Calculated properties

Mo<sub>2</sub>Gd<sub>2</sub>O<sub>7</sub> (#227), element: O by r2SCAN => average binding energy per O atom in the voids 1.91 eV, ΔV/V<sub>0</sub> on O insertion -1.0 %, energy above the convex hull of competing phases when fully loaded with oxygen 82 meV atom⁻¹
Ca<sub>4</sub>As<sub>2</sub>Se (#122) by HSE06 => E<sub>form</sub> -1.55 eV atom⁻¹
PbCl2-type ZrSb<sub>2</sub> by r2SCAN => bulk elastic modulus 91 GPa
Ta<sub>3</sub>YN<sub>6</sub> (#11) by QSGW with the vertex => fundamental gap from vertex-corrected quasiparticle self-consistent GW 1.14 eV, minimum vertical gap E<sub>g</sub>,dir at the vertex-corrected QSGW level 1.14 eV
UOs2 (P63/mmc) by r2SCAN => ρ 19.35 g/cm3, ΔE vs. competing phases 27 meV atom⁻¹, crystal binding energy relative to isolated atoms 7.39 eV atom⁻¹, electronic DOS g(E<sub>F</sub>) 1.13 per eV per atom; vs expt.: UOs2 (MgCu2 type (C15), Fd-3m): density = 19.42 g/cm³ (297 K, X-ray powder diffraction)
GaPtZr (#62), (101)-oriented surface by r2SCAN => work function φ 4.42 eV
La<sub>5</sub>PSe<sub>4</sub> (#139), face: (0 0 1) by r2SCAN+rVV10 => γ_(001) for the most stable termination 0.61 J m⁻², Φ_(001) (most stable termination) 2.48 eV
DyLaO<sub>3</sub> (#62), (100)-oriented surface by r2SCAN => surface formation energy 1.10 J m⁻²
ZrTc2 (P63/mmc), (21-30) surface by r2SCAN => work function φ 3.95 eV
AgKSe (#129), neutral silver monovacancy by r2SCAN+rVV10 => total magnetic moment difference (cell with one vacancy minus perfect cell) 0.00 Bohr magnetons
Nb<sub>5</sub>Si<sub>3</sub> (#140) by r2SCAN => cell volume per atom 16.1 Å³ per atom; vs expt.: volume = 16.03 Å³/atom (diffraction)
CdCu<sub>2</sub>GeTe<sub>3</sub>Se (#8) by r2SCAN+rVV10 => shear elastic modulus 23 GPa, Young's modulus of elasticity 60 GPa
Ta5Te2 (I4/mmm) by rev-vdW-DF2 => net spin moment 0.00 Bohr magnetons per atom
SrTa44B90 (C2/m) by r2SCAN => cell volume per atom 9.2 Å³ per atom
CoTmGe<sub>2</sub> (#63) by r2SCAN => E<sub>form</sub> -0.58 eV atom⁻¹
ZrSc<sub>2</sub>O<sub>5</sub> (#62) by the study of doping limits (r2SCAN, against HSE06's band edges) => n-type dopability limit below the conduction-band minimum (CBM) 1.66 eV, E<sub>pin</sub>(p-type) − E<sub>VBM</sub> 2.25 eV